When BaMgC2O6 (space group R-3c) is calculated with DFT (PBE), the mean atomic volume is 12.7 Å3/atom. Experimentally, BaMgC2O6 (R32) has a volume of 12.21 Å³/atom (diffraction).